Simulation summary

Within HSE06+D3, cinnabar (HgS) (P3221) (+3% shear strain between [1-100] and [11-20]) is found to have an average distance from each atom to its closest neighbor of 2.365 Å, a shortest center-to-vertex distance in the Hg coordination polyhedron of 2.365 Å and a maximum distance from Hg to its first-shell neighbors of 2.367 Å.
Ge4Sn2SeTe5 (P3m1) was studied in MACE-MPA-0 (machine-learned potential) (remark: without LO-TO splitting), where its highest optical phonon frequency at Γ equals 177 cm^-1.
Mg4Sb2N (I4/mmm, No. 139) was studied in r²SCAN, where its crystallographic density D_x equals 4.362 g cm⁻³, its average distance from each atom to its closest neighbor equals 2.369 Å, its lattice parameter a equals 4.304 Å, its lattice constant c equals 14.58 Å and its mean Sb-site bond distance (CN = 9) equals 3.053 Å.
Within PET-OMAD-S+D3(BJ) (machine-learned potential), GaAl4AsSb4 (Imm2, No. 44) is found to have a polycrystalline shear modulus in the Voigt-Reuss-Hill approximation of 29.10 GPa, an E_VRH of 74.50 GPa, a Poisson's ratio (Hill) of 0.280, a H_V (empirical estimate) of 4.393 GPa, a longitudinal sound speed in the polycrystalline material of 4.563 km s⁻¹ and an aggregate shear-wave velocity V_S of 2.521 km s⁻¹.
Within LDA, RbMnCl3 (Pm-3m) (remark: doubtful: it includes the strain energy of another functional's geometry) is found to have a heat of formation of -1.50 eV atom⁻¹. As measured, RbMnCl3 (hexagonal, hexagonal BaTiO3 type, P63/mmc) has a formation enthalpy of -224.7 kcal/mol (298 K, solution calorimetry).
FeCoPdNi (P2/m, No. 10) (under biaxial strain of -0.5% in the (001) plane) was studied in EAM (force field), where its volume equals 12.2 Å^3/atom.
Fe2CoAl2Ga2 (Fmmm, No. 69) (under biaxial strain of -3% in the (001) plane) was studied in r²SCAN, where its lattice parameter a equals 5.517 Å, its cell parameter along the b axis equals 7.675 Å, its lattice constant c equals 8.094 Å, its crystallographic density D_x equals 7.054 g cm⁻³, its average distance from each atom to its closest neighbor equals 2.363 Å and its shortest center-to-vertex distance in the Fe coordination polyhedron equals 2.363 Å.
Within GGA-PBEsol, Zr2CoGe (P21/m, No. 11) is found to have an electronic density of states near the Fermi level (within about 0.2 eV) of 0.941 states/eV per atom.
V2MoSe4Te2 (P3m1, No. 156) (in the unit cell of Ta2MoSe4Te2) was studied in rVV10, where its electronic density of states near the Fermi level (within about 0.2 eV) equals 0.440 states/eV per atom, its spin polarization near E_F equals -17.84 % and its maximum atom-resolved spin moment equals 1.050 μ_B.
FePdNi (I4mm) was studied in GGA-PBEsol, where its electronic density of states near the Fermi level (within about 0.2 eV) equals 0.763 states/eV per atom, its ⟨v_F⟩ equals 3.980 10⁵ m/s, its spin polarization near E_F equals -55.08 %, its polycrystalline shear modulus in the Voigt-Reuss-Hill approximation equals 86.53 GPa, its E_VRH equals 227.7 GPa and its maximum atom-resolved spin moment equals 2.821 μ_B.
La6UO12 (R-3) (+0.5% biaxial strain in the (0001) plane) was studied in GGA-PBEsol, where its volume equals 16.3 Å^3/atom. In the lab, unstrained La6UO12 (R-3) shows a volume of 16.62 Å³/atom (diffraction).
Within optPBE-vdW, Hg2ZnSTe2 (I-4m2, No. 119) (remark: without LO-TO splitting) is found to have a highest optical phonon frequency at Γ of 207 cm^-1.
Within GGA-PBEsol, VMn3Pd12 (P4/mmm) is found to have a heat of formation of -0.22 eV atom⁻¹.
Nb3Al (P4/mmm, No. 123) was studied in WC, where its electronic density of states near the Fermi level (within about 0.2 eV) equals 0.666 states/eV per atom.
Fe2Pd8Ru (C2/m, No. 12) was studied in r²SCAN, where its net magnetic moment μ equals 1.07 μB per atom.
MnCo2Pt5Ni2 (P2/m, No. 10) was studied in HSE (remark: doubtful: the cell isn't fully relaxed), where its net magnetic moment μ equals 1.32 μB per atom.
TaCoSe5 (Cmcm, No. 63) (uniaxial strain ε = +2.25% along [100]) was studied in r²SCAN+rVV10, where its volume equals 21.0 Å^3/atom.
Al7InN8 (P-3m1) was studied in MACE-MPA-0 (machine-learned potential), where its volume equals 9.1 Å^3/atom.
TiPdSi2 (P4/mmm) (+2% biaxial strain in the (001) plane) was studied in LDA, where its electronic density of states near the Fermi level (within about 0.2 eV) equals 0.474 states/eV per atom, its E(ε) − E(0) equals 6.739 meV/atom and its mean in-plane stress σ_∥ (positive = tensile) equals 3.754 GPa.
Ga4NP2As (P3m1) was studied in SG4, where its volume equals 18.3 Å^3/atom.
Within HSE, Pd6AgAl2 (Fmmm, No. 69) is found to have a volume of 14.9 Å^3/atom.
Fe2Co3Al (C2/m, No. 12) was studied in PBEsol+DMFT, where its largest long-lived d-shell local moment in the paramagnetic state equals 2.057 μ_B and its max. d-shell μ_inst equals 2.456 μ_B.
NbW5Mo (Fmm2) (+2.25% biaxial strain in the (001) plane) was studied in GGA-PBEsol, where its electronic density of states near the Fermi level (within about 0.2 eV) equals 0.448 states/eV per atom, its E(ε) − E(0) equals 23.47 meV/atom and its mean in-plane stress σ_∥ (positive = tensile) equals 10.05 GPa.
PbBi3O7 (C2221, No. 20) was studied in MACE-MPA-0 (machine-learned potential) (remark: without LO-TO splitting), where its highest optical phonon frequency at Γ equals 626 cm^-1.